Calculated properties

## Ga3B2As4Sb in R3m
MACE-MPA-0+D3(BJ) (machine-learned potential) results
single-crystal elastic constant C44: 24.11 GPa

## tetragonal BaTiGe in P4/nmm, (001) biaxial strain, ε∥ = -1.6%
PBE results
a-axis length: 4.244 Å
cell length c: 10.53 Å

## orthorhombic MnFePtNi5 in Immm, Co substituting for Pt, 1-in-4 replacement
MACE-MPA-0 (machine-learned potential) results
substitutional energy: 0.49 eV

## monoclinic Mn3PdTe4 in C2/m, Cd substituting for Mn (next to 2 Mn and 6 Te), 1-in-12 replacement
PBE results
average DOS within approximately ±0.4 eV of the Fermi level: 0.506 states/eV per atom
spin polarisation near the Fermi level: 11.98 %
total magnetic moment per cell: 19.17 μ_B
largest atomic spin magnetic moment: 3.961 μ_B

## zinc blende CdSe, (110)-oriented surface, thickness t = 8.8 Å
PBE results
average nearest-neighbor distance: 2.630 Å
extent of the slab's atomic coordinates along the surface normal: 6.990 Å
smallest interatomic separation: 2.622 Å

## corundum-type Ti2O3, (0001)-oriented surface, thickness t = 9.3 Å
LDA results
average DOS within approximately ±0.2 eV of the Fermi level: 1.047 states/eV per atom

## orthorhombic Nb2Ti2CN3 in Cmmm
r2SCAN results
average DOS within approximately ±0.4 eV of the Fermi level: 0.370 states/eV per atom

## orthorhombic MnCo2Ni in Pmm2
SevenNet-0 (machine-learned potential) results
compression modulus: 137 GPa

## In3GaP4 in Pm
r2SCAN results
Debye temperature derived from elastic moduli: 328.6 K

## A-type Lu2O3, (0001)-oriented surface, thickness t = 5.7 Å
PET-OMAD-S (machine-learned potential) results
E_surf: 0.37 J m-2

## Ta3N5, slab model of the (001) surface, approximately 10 Å thick
HSE06@PBE results
ionisation energy: 5.38 eV

## CrMn2O6, 2D sheet
PBE results
largest atomic spin magnetic moment: 2.804 μ_B

## tetragonal In2AlAs3 in I-4m2, Hg substituting for Al, 1-in-5 replacement
PET-MAD-S 1.6 (machine-learned potential) results
substitutional energy: 1.61 eV

## rhombohedral In2AlGaO6 in R3
LDA results
remark: doubtful: it includes the strain energy of another functional's geometry
E_form: -2.21 eV per atom

## beta-Y2Si2O7 in C2/m, Sb substituting for Si, 1-in-6 replacement
PBE results
total magnetic moment per cell: 0.999 μ_B
largest atomic spin magnetic moment: 0.212 μ_B

## PtSe2, sheet
HSE03 results
theoretical bandgap energy: 1.84 eV

## tetragonal Sc3In2N5 in I4/mmm, (110)-oriented surface, thickness t = 4.5 Å
SevenNet-l3i5 (machine-learned potential) results
E_surf: 0.81 J m-2

## In4Sn3Pb in I-42m, Al substituting for Pb, 1 in 4
r2SCAN+rVV10 results
remark: doubtful: it includes the strain energy of another functional's geometry
substitutional energy: 0.49 eV

## orthorhombic tridymite (SiO2) in C2221, (110)-oriented surface, thickness t = 8.7 Å
PBE results
remark: doubtful: it includes the strain energy of another functional's geometry
E_surf: 1.20 J m-2
measured: SiO2 (amorphous): mean surface energy = 0.26 J/m² (siloxane (Si-O-Si) surface)

## trigonal BaNa2S2 in P-3m1, (11-20)-oriented surface, thickness t = 6.8 Å
HSE06@PBE results
electron affinity: 1.97 eV

## Ru2Ni in P-3m1
MACE-MPA-0 (machine-learned potential) results
volume per atom: 13.2 Å3/atom

## cubic Gd3InN in Pm-3m
r2SCAN results
volume per atom: 23.2 Å3/atom
measured: volume = 23.00 Å³/atom (diffraction)

## monoclinic Sn2GeSi in C2/m, (001)-oriented surface, slab thickness 7.5 Å, H-passivated
PBE results
ionisation energy: 4.86 eV

## monoclinic In3Se2S in Cm, 2D sheet, 2 layers thick
PBE+D3 results
electron affinity: 4.57 eV

## orthorhombic K2PbO3 in Cmcm
PBE+D3 results
remark: doubtful
harmonic mean of the directional hole effective masses: 2.050 m_0

## monoclinic InGaScAlO6 in Cm
PBE results
remark: doubtful
harmonic mean of the directional hole effective masses: 4.612 m_0

## YSc2AlN4 in P2/m, neutral Al vacancy, 32-atom cell, from the pure elements
r2SCAN results
E_f: 6.93 eV

## rhombohedral HfNiSi4 in R-3m, (11-20)-oriented surface, thickness t = 5.5 Å
optB88-vdW results
E_vac − EF: 4.51 eV

## trigonal VCrSe2 in P-3m1, (10-10)-oriented surface, thickness t = 6.3 Å
vdW-DF-cx results
remark: not the ground state; doubtful: it includes the strain energy of another functional's geometry
E_surf: 0.80 J m-2

## calcite-type ZnCO3, neutral O self-interstitial, relative to the pure elements, supercell of 40 atoms
SevenNet-0 (machine-learned potential) results
E_f: 2.71 eV

## trigonal Ga3As2Sb in P3m1, Si substituting for As (site 1 of 2), 1-in-8 replacement
r2SCAN results
a-axis length: 4.097 Å
cell length c: 10.14 Å
average bond length at the dopant site (4 nearest neighbors): 2.397 Å
atomic volume change ΔΩ/Ω0: -0.939 %

## trigonal CdZnSe2 in P3m1
PBE results
volume per atom: 26.6 Å3/atom